Simulation summary

* Na2MgSn (P63/mmc, #194): BLYP volume 29.3 Å3/atom; vs observed: volume = 27.85 Å³/atom (293 K, diffraction)